First-principles data

TaOF3 (Cmcm) (at 300 kelvin) was studied in r²SCAN+rVV10, where its wavenumber below which modes carry 50% of the heat in a polycrystal with 100 nm grains equals 87 cm^-1 and its wavenumber below which modes carry 90% of the heat in a polycrystal with 100 nm grains equals 304 cm^-1.
manganese zirconium tin oxide (MnZrSnO6) (P4_2nm) (at 600 kelvin) was studied in r²SCAN+U, where its phonon frequency below which 50% of the heat is carried equals 88 cm^-1 and its phonon frequency below which 90% of the heat is carried equals 232 cm^-1.
Within r²SCAN+U and HSE06, alpha-Fe2SiO4 is found to have an optical dielectric constant of 3.41, an ε_ion of 5.34, a n of 1.85, a double refraction of 0.049, a reflectance R (hν < E_g) of 0.088 and an electronic part of the polarisability (α_el) of 8.23 Å³ per formula unit. When Fe2SiO4 (Pnma) is measured, the electronic permittivity is 3.35 (along a, 295 K, oscillator fit to polarized infrared reflectance), the refractive index is 1.86 (fayalite, at 589 nm, single listed value) and the size of the birefringence is 0.051 (fayalite, at 589 nm).
Within HSE06, Sr2TmRuO6 (P21/c) is found to have an optical dielectric constant of 4.82, a n of 2.19, a double refraction of 0.017, a reflectance R (hν < E_g) of 0.140 and an electronic part of the polarisability (α_el) of 17.9 Å³ per formula unit.
Within r2SCAN, MgGaO(BO3) (Pnma) (at 600 K) is found to have a Λ_median of heat-carrying phonons of 14 nm, a median phonon group velocity (heat-carrying modes) of 3.8 km/s and a thermal-conductivity-weighted median phonon lifetime of 2.9 ps.
Within r2SCAN, Tl3V5O14 (P31m) (remark: without LO-TO splitting) is found to have an ω_max(Γ) of 1008 cm^-1.
aluminum chromium vanadium selenide (AlCr3VSe8) (R3m) was studied in r2SCAN, where its E_f equals -0.87 eV per atom.
the Zr-Pd-In-Bi compound Zr2Pd2InBi (I-42d) (at 600 kelvin) was studied in r2SCAN, where its phonon frequency below which 50% of the heat is carried equals 41 cm^-1 and its phonon frequency below which 90% of the heat is carried equals 97 cm^-1.